First-principles data

* orthorhombic Ag₄O₇V₂ (space group Pbca): B3LYP (remark: it relaxed far from the starting structure) calculated minimum direct band gap 3.43 eV
* tetragonal InLa₄S₉Sb (space group P4₁2₁2): B3LYP (remark: it relaxed far from the starting structure) unit-cell parameter a 10.650 Å, lattice parameter c 28.789 Å [experiment: a = 10.273, c = 28.312 Å (293 K, diffraction)]
* cubic double perovskite Ba₂MgO₆W: revPBE+D3 (remark: of the electrons alone, at long wavelengths) optical refractive index 2.13, birefringence Δn 0.000
* orthorhombic Cl₂Yb (space group Pbca): LAK unit-cell parameter a 6.711 Å, cell parameter along the b axis 13.101 Å, lattice parameter c 6.906 Å [experiment: a = 6.7, b = 13.18, c = 6.96 Å (diffraction, on the paper's own axes)]
* tetragonal Ag₂Lu (space group I4/mmm): PBE+D3 V/N 20 Å3/atom
* orthorhombic CKN (space group Pmmn): vdW-DF3-opt2 K_0 19 GPa [experiment: CKN (NaCl type, Fm-3m): bulk modulus 14.3 GPa]
* rhombohedral AsSe₃Tl₃ (space group R3m), lattice parameters and atomic positions from r2SCAN+rVV10: PBE0 calculated minimum direct band gap 1.62 eV [experiment: band gap 1.3 eV]
* monoclinic BiO₁₂Pb₃V₃ (space group Cc): HSE06, corrected for spin-orbit coupling calculated minimum direct band gap 3.68 eV
* hexagonal B₂Tb (space group P6/mmm): vdW-DF3-opt2 ΔE_f -0.6 eV per atom
* alpha-O₃SiSr: HSE06+D3 unit-cell parameter a 12.205 Å, cell parameter along the b axis 7.073 Å, lattice parameter c 10.830 Å, unit cell parameter beta 111.48 ° [experiment: a = 12.305, b = 7.129, c = 10.861 Å (single crystal, single-crystal diffraction, on the paper's own axes)]
* cubic CaF₃Rb (space group Pm3̄m): DFT (PBE) ΔE_f -3.4 eV per atom
* alpha-Cr: RPBE shear modulus (isotropic average) 120 GPa, isotropic Young's modulus 279 GPa, effective isotropic Poisson ratio 0.166, C11 367 GPa, C12 24.8 GPa, C13 24.8 GPa [experiment: shear modulus 115.4 GPa, Young's modulus 289 GPa (293 K), Poisson's ratio 0.21 (bcc), C11 350 GPa (bcc, single crystal, 298 K), C12 67.8 GPa (bcc, single crystal, 298 K, adiabatic)]